First-principles data

When PbCd2Se3 in P-3m1, trigonal is calculated with PET-MAD-S 1.6 (machine-learned potential), the formation energy is -0.7 eV/atom. When In2NSb in R3m, rhombohedral (uniaxial strain ∥ [11-20]: +0.75%) is calculated with DFT-r2SCAN, the mean transverse strain is -0.246 %. When BaPbTi2O6 in Pmm2, orthorhombic (-0.8% (010) biaxial strain) is calculated with DFT-HSE06, the calculated band gap is 3.2 eV. When Ni2CuSn in R3m, rhombohedral (-2% (0001) biaxial strain) is calculated with DFT-PBEsol, the density of states within about 0.2 eV of the Fermi level is 0.437 states/eV per atom, the energy relative to the unstrained cell is 10.43 meV/atom and the mean in-plane stress, positive in tension is -6.654 GPa. We ran GFN1-xTB (tight binding) on AlGa3P4 in P-43m, cubic (+3% (001) biaxial strain) and found that its volume is 23 Å³/atom. When CdI2-type hafnium diselenide (+1% (0001) biaxial strain) is calculated with GW (G₀W₀@PBE), the calculated band gap is 0.9 eV. Experimentally, unstrained HfSe2 (P-3m1) has a band gap of 1.1 eV. When L10 FePd in P4/mmm (spins ferromagnetic) is calculated with DFT-PBEsol, the magnetic moment is 1.6 μB/atom. Experiment gives FePd (alloy, Fm-3m) a saturation moment per atom of 1.685 μB (magnetic induction). We ran DFT-r2SCAN on SrHf5 in P2/m, monoclinic (uniaxial strain ∥ [010]: +0.75%) and found that its volume is 25 Å³/atom.